Task: estimate the TASK result for tetragonal AgF4Y (space group P4/mmm, No. 123) (remark: doubtful).
Answer: reciprocal of the direction-averaged inverse hole effective mass 9.204 m₀

Task: estimate the HSE06+D3(BJ) result for C2H18CdN2O12S2 (space group P-1) (at 1 GPa).
Answer: electron effective mass 0.82 m₀

Task: estimate the DFT-PBEsol result for monoclinic Pd4TiV (space group C2/m, No. 12).
Answer: enthalpy of formation -0.47 eV per atom

Task: estimate the DFT-PBEsol result for orthorhombic AuCuPd2Zn (space group Cmcm, No. 63).
Answer: density of states within about 0.2 eV of the Fermi energy 0.295 states/eV per atom, polycrystalline shear modulus in the Voigt-Reuss-Hill approximation 48.35 GPa, Hill Young's modulus EH 132.8 GPa, ν (Hill average) 0.373, longitudinal sound speed in the polycrystalline material 4.348 km s⁻¹ and isotropic aggregate VS 1.955 km s⁻¹

Task: estimate the SevenNet-0 (machine-learned potential) result for trigonal C5Si2Ta2Ti (space group P3m1, No. 156) (under 5 GPa pressure).
Answer: volume 12.1 A^3/atom

Q: What does hybrid DFT (HSE06) give for rhombohedral H2NbO6Ta (space group R3, No. 146)?
A: The calculated energy gap is 3.87 eV.

Q: What does hybrid DFT (HSE06) give for rhombohedral As2BiIn (space group R3m, No. 160) (remark: doubtful: it includes the strain energy of another functional's geometry)?
A: The enthalpy of formation is 0.06 eV per atom.

Q: What does SOGGA give for orthorhombic Cs2MgPb (space group Cmcm, No. 63)?
A: The polycrystalline shear modulus in the Voigt-Reuss-Hill approximation is 5.07 GPa, the Hill Young's modulus EH is 13.17 GPa, the ν (Hill average) is 0.298, the longitudinal sound speed in the polycrystalline material is 1.983 km s⁻¹, the isotropic aggregate VS is 1.063 km s⁻¹ and the θD from the mean sound velocity is 98.65 K.

Task: estimate the SevenNet-l3i5 (machine-learned potential) result for tetragonal Mn2P2Sc (space group I4/mmm, No. 139) (remark: doubtful: it relaxed to a cell whose proportions differ from the given one's by over 8%; without LO-TO splitting).
Answer: highest Γ-point phonon frequency 454 cm^-1

Task: estimate the DFT (LDA) result for In4Al2Sb3As3 (space group P-4m2) (+2.4% biaxial strain in the (001) plane).
Answer: calculated energy gap 0.00 eV

Task: estimate the MS0 result for rhombohedral AuCa2ClO2 (space group R-3m, No. 166) (under biaxial strain of +2% in the (0001) plane).
Answer: E(ε) − E(0) 5.550 meV/atom and mean biaxial stress (tension positive) 2.378 GPa

Q: What does HSE06+BSE give for H8P2ClF (space group F-43m)?
A: The lowest direct exciton binding energy is 1.100 eV, the E_opt (first bright exciton) is 5.243 eV and the refractive index at 589 nm including excitonic effects is 1.881.

Q: What does r2SCAN+D3(BJ) give for monoclinic InS2Sb3Se2Te2 (space group Cm, No. 8)?
A: The calculated lowest direct bandgap is 0.352 eV.

Q: What does DFT (r2SCAN) give for cubic F3Mo (space group Pm-3m, No. 221)?
A: The volume is 17.3 A^3/atom.
Experiment gives it a volume of 14.81 Å³/atom (diffraction).

Task: estimate the SevenNet-0 (machine-learned potential) result for tetragonal Co2MoNbSi4 (space group P-4m2, No. 115).
Answer: minimum optical phonon frequency ω_min at the Γ point (imaginary modes negative) -94.47 cm^-1

Task: estimate the PET-OMat-S (machine-learned potential) result for orthorhombic AgCsNpS3 (space group Cmcm, No. 63) (under biaxial strain of +1.2% in the (001) plane).
Answer: E(ε) − E(0) 1.607 meV/atom and mean biaxial stress (tension positive) 0.740 GPa